Computed values

When Ta2WMo3P2 (space group Fmm2) is calculated with r²SCAN, the density is 12.38 g/cm³, the energy relative to competing phases is 51 meV/atom, the atomisation energy per atom is 6.41 eV atom⁻¹ and the DOS(EF) is 0.30 per eV per atom.

In experiments on TiPd3 (Pm-3m), the volume is 13.94 Å³/atom (diffraction). We ran r²SCAN on L12 TiPd3 (space group Pm-3m) and found that its atomic volume is 15 Å³ per atom.